MgTiIrAl (space group F-43m, cubic), (110) surface, 17.5 Å thin film by v2-sregTM → vacuum work function 4.15 eV
WV2O6 (space group P42/mnm, tetragonal) by HSE → net magnetic moment of the simulation cell (spin only) 8 μB, max. atomic spin moment m_s 1.627 μB; vs expt.: ordered moment 0.9 μB (for V, neutron powder diffraction)